First-principles data

DFT (r2SCAN) run on Cs2Sc2Bi2S (I4/mmm) (remark: doubtful: it includes the strain energy of another functional's geometry) finished: ΔE_f = -1.16 eV per atom
DFT (r2SCAN) run on CsCuBr2 (P4/nmm) finished: calculated E_g^dir = 1.939 eV
PET-MAD-S 1.6+D3(BJ) (machine-learned potential) run on Cs2AgCuBr6 (I4/mmm), biaxial ε_∥ = +3%, (001) plane finished: mean atomic volume = 32.3 Å^3/atom
BEEF-vdW run on CuTlSe2 (P-4m2) finished: ΔE_f = -0.21 eV per atom; vs experiment: CuTlSe2 (I-42d): formation enthalpy -97.91 kJ/mol (298 K, EMF)
OFR2 run on Ti2MoCN2 (I4mm), external pressure of 8 GPa finished: electronic DOS in a window of about ±0.4 eV centered on the Fermi energy = 0.429 states/eV per atom
vdW-DF3-opt2 run on Nb2CSe2 (P-3m1) finished: ΔE_f = -0.86 eV per atom
r2SCAN+D3(BJ) run on elemental gallium (Pa-3) (remark: doubtful) finished: electronic DOS in a window of about ±0.2 eV centered on the Fermi energy = 0.334 states/eV per atom
DFT (PBEsol) run on Rb2CdZnF6 (Fm-3m) finished: Poisson's ratio (Voigt–Reuss–Hill average) = 0.316, isotropic aggregate V_P = 4.725 km s⁻¹, transverse wave speed c_T in a polycrystalline solid = 2.451 km s⁻¹, Debye temperature derived from elastic moduli = 328.7 K
SevenNet-0 (machine-learned potential) run on Ag3AuIn5Sn3 (Cm) finished: wavenumber of the lowest-lying optical phonon at the Brillouin zone centre (negative if imaginary) = 23.15 cm^-1
optB88-vdW run on Ba2SrAl2SnO9 (P-3m1) finished: electronic DOS in a window of about ±0.4 eV centered on the Fermi energy = 0.714 states/eV per atom
AM05 run on zinc germanium diphosphide (Fdd2) finished: mean atomic volume = 19.9 Å^3/atom; vs experiment: ZnGeP2 (I-42d): volume 20.05 Å³/atom (diffraction)
HSE06+D3(BJ) run on C14H8S6 (P2_1/c), external pressure of 3 GPa (remark: doubtful: the cell isn't fully relaxed) finished: electron effective mass m* = 1.55 m_0
DFT (r2SCAN) run on K3SeO4F (I4/mcm), under +2.25% shear between [100] and [001] finished: electron effective mass m* = 0.67 m_0
SCAN0 run on Ga5AlN2P4 (P3m1) (remark: doubtful: the k-mesh, or the interpolation on it, may be too coarse) finished: calculated E_g^dir = 0.691 eV
rev-vdW-DF2 run on Mo3TiSe4Te4 (Pm) finished: ΔE_f = -0.52 eV per atom
GAM run on La2AgAs2O (C2/m), uniaxial [001] strain of -0.8% finished: calculated E_g^dir = 0.239 eV
DFT (PBEsol) run on Co2NiCu (P2_1/m), +3% uniaxial deformation along [100], cell otherwise fixed finished: calculated energy band gap = 0.00 eV
DFT (r2SCAN) run on PdPt3Se8 (R-3), +1.6% biaxial strain in the (0001) plane finished: electronic DOS in a window of about ±0.4 eV centered on the Fermi energy = 0.625 states/eV per atom, E_strain = 4.456 meV per atom, mean in-plane normal stress in the tension-positive convention = 2.157 GPa
hybrid DFT (HSE06) run on RbHg2AlTe4 (I222) finished: calculated energy band gap = 1.97 eV
vdW-DF run on Mg3Ni2PdGa3 (P-6), uniaxial [11-20] strain of -1% finished: calculated energy band gap = 0.00 eV
hybrid DFT (HSE06) run on CoAl6Ge2 (P-62m), P-62m order with 50% unlike pairs finished: calculated energy band gap = 0.00 eV
SCAN+rVV10 run on B4SbAs3 (P-43m) finished: mean atomic volume = 14.7 Å^3/atom
hybrid DFT (HSE06) run on RhSn4 (P3_121) finished: mean atomic volume = 23.0 Å^3/atom
hybrid DFT (HSE06) run on Rb2MnFeC6N6 (Fm-3m), +1% uniaxial deformation along [111], cell otherwise fixed (remark: doubtful) finished: calculated energy band gap = 2.45 eV